Measurements on C6H4BrNO (P21/c) at ambient pressure find a volume of 12.52 Å³/atom (290 K, diffraction). rVV10 gives C6H4BrNO (space group P21/c) (at 4 GPa) an atomic volume of 9.9 Å³ per atom.